How well do first-principles methods describe L21-ordered Fe2CoSi?

### Net moment
| source | value | notes |
|---|---|---|
| DFT (r2SCAN) | 1.63 μB/atom | calculated |
| expt. | 1.3 μB | saturation moment per atom, polycrystal, 1.8 K, SQUID saturation magnetization |